K$_3$BiAs$_6$Se$_{12}$ in No. 147 / DFT (r2SCAN) (remark: doubtful) / hole mass (harmonic mean over directions): 1.349 m_e
Sn$_2$Te$_2$Se in No. 36, -2.25% uniaxial deformation along [100] / DFT (r2SCAN) / density of states within about 0.2 eV of the Fermi level: 0.439 states/eV per atom
AuSnBi in No. 216 / hybrid DFT (HSE06) (remark: doubtful: it includes the strain energy of another functional's geometry) / formation energy: -0.02 eV/atom
C16H6S6 in C2/c / HSE06+D3(BJ) / mean electron effective mass: 2.95 m_e
Mg$_2$RhAl$_3$ in No. 166, at 5 GPa / hybrid DFT (HSE06) / volume: 15.9 Å³/atom
C$_{13}$H$_{16}$Ru in No. 2, at 8 GPa / PET-OMAD-S+D3(BJ) (machine-learned potential) / volume: 6.2 Å³/atom; vs experiment: C13H16Ru (P-1) at ambient pressure: volume 8.54 Å³/atom (100 K, diffraction)
Ta$_2$MoSe$_4$Te$_2$ in No. 156, under biaxial strain of +4.5% in the (0001) plane / rVV10 / density of states within about 0.2 eV of the Fermi level: 0.754 states/eV per atom / energy relative to the unstrained cell: 46.67 meV/atom / mean in-plane stress, positive in tension: 6.192 GPa
PdNiSn$_4$ in No. 123 / hybrid DFT (HSE06) (remark: doubtful: it includes the strain energy of another functional's geometry) / formation energy: -0.32 eV/atom
HfMoCN in No. 156 / PBEsol+DMFT / largest lasting moment of a d shell in the paramagnet: 0.180 μB / largest instantaneous moment of a d shell: 1.706 μB / mass enhancement of the quasiparticles: 1.108
Ge$_3$Bi$_2$S$_6$ in No. 160, at 0.5 GPa / rev-vdW-DF2 / volume: 22.6 Å³/atom
Cu2O in Pn-3m / BEEF-vdW / volume: 13.8 Å³/atom; vs experiment: volume 12.96 Å³/atom (diffraction)
Ag4InGaB2S8 in C2 / DFT (PBEsol) / hole mass (harmonic mean over directions): 0.872 m_e